[GGA-PBEsol] Sn2SiGe3 [P3m1, #156], neutral Sn self-interstitial, 24-atom cell: largest shift of a host atom = 1.642 Å
[GGA-PBE] Cs6OBrCl3 [R-3c] (remark: doubtful: it includes the strain energy of another functional's geometry): energy of mixing from Cs6OCl4 and Cs6OBr4 in the R-3c structure = 6.836 meV/atom
[LDA] ordered In0.5Ga0.5S [P-6m2, #187], Cd substitutional on In, 12.5% Cd (remark: doubtful): net spin moment of the cell = 0.000 μB, largest spin moment on one atom = 0.000 μB
[HSE] anatase TiO2(110) surface [I4_1/amd, #141], 12.0 Å film: electron affinity = 4.0 eV; vs measured: TiO2 (anatase, I41/amd): electron affinity = 4.1 eV (conduction band minimum relative to vacuum)
[GGA-PBE] YAlScGaN4 [Cm, #8]: volume = 12 Å³/atom
[vdW-DF] HfSnS4 (hafnium tin sulfide) [Imma, #74], (110)-oriented surface, 7.7 Å film: calculated band gap = 0.9 eV
[GGA-PBEsol] CoFe, (110) film, about 10 Å thick, with Ti for the outermost Fe: net moment = 1.3 μB/atom
[GGA-PBE] Bi-Pd compound BiPd [P6_3/mmc, #194], (11-20)-oriented surface, 6.5 Å film: surface energy = 0.7 J/m2
[GGA-PBEsol] Ca-La-Sn compound CaLaSn [P6_3/mmc, #194] (remark: doubtful: it includes the strain energy of another functional's geometry): energy of mixing from La2Sn and Ca2Sn in the P63/mmc structure = 19.99 meV/atom
[GGA-PBEsol] Li-Ag compound Li3Ag2 [P4/mmm, #123], (110)-oriented surface, 6.7 Å film: work function = 3.5 eV
[GGA-PBEsol] ordered Si2.5Ge1.5C [R3m, #160]: lattice constant a = 3.553 Å, lattice constant c = 44.83 Å
[WC] AlP (aluminum phosphide) [Imm2, #44], Te substitutional on P, under +0.8% of biaxial strain in the (110) plane, 1 in 16 (remark: doubtful): net spin moment of the cell = 0.040 μB, largest spin moment on one atom = 0.001 μB
[r²SCAN] In2Ga4AsSb5 [Pm], neutral Sb vacancy (site 2 of 5), 24-atom cell, from the pure elements: defect formation energy = 3.0 eV
[GGA-PBE] ordered Ga0.5Al0.5P [R3m, #160], neutral Al-on-P antisite (next to 3 Ga and 1 P), 28-atom cell, from the pure elements (remark: doubtful): defect formation energy = 1.9 eV
[GGA-PBE] Ba2CaWO6 [I4/m], neutral O vacancy (4-fold site), 30-atom cell, from the pure elements (remark: doubtful: it includes the strain energy of another functional's geometry): defect formation energy = 6.3 eV
[r2SCAN+rVV10] BiSbSe2Te [R3m], sheet, 1 layer: ionization energy = 5.8 eV
[GGA-PBE] ordered Hf0.5Zr0.5S2, neutral Hf-on-Zr antisite in a sheet, 36-atom cell: calculated widest gap near the Fermi level = 1.115 eV, calculated gap between filled and empty levels = 1.115 eV
[PET-MAD-S 1.6 (machine-learned potential)] GeSi2C2Sn [P3m1, #156], neutral Sn self-interstitial, 24-atom cell, from the pure elements: defect formation energy = 5.6 eV
[MACE-MPA-0 (machine-learned potential)] Fe-W compound Fe3W [Fm-3m, #225]: bulk modulus = 213 GPa
[HSE06@PBE] ordered PbS0.5Se0.5 [P4/nmm, #129]: calculated widest gap near the Fermi level = 0.569 eV, calculated gap between filled and empty levels = 0.569 eV; vs measured: PbS0.5Se0.5 (alloy, Fm-3m): band gap = 0.33 eV (300 K)
[LDA] Ni2TlS2 (nickel thallium sulfide) [I4/mmm, #139], (101)-oriented surface, 10.7 Å film: density of states within about 0.2 eV of the Fermi level = 0.907 states/eV per atom
[GGA-PBE] SnGe [P-3m1], (10-10) surface, 3.8 Å film, hydrogen-capped: surface energy relative to the bulk and H2 molecules = 0.280 J/m²
[GGA-PBE] orthorhombic NiGe(010) surface, 7.0 Å film: mean distance to the nearest neighbour = 2.347 Å, distance between the film's outermost nuclei = 5.221 Å, shortest distance between two atoms = 2.333 Å
[PBE+D3(BJ)] ScAgP2S6 [P-31c, #163], nanosheet, 2 layers (remark: doubtful: the result may have an error that comes from the set-up or the analysis): hole mass (harmonic mean over directions) = 0.905 m_e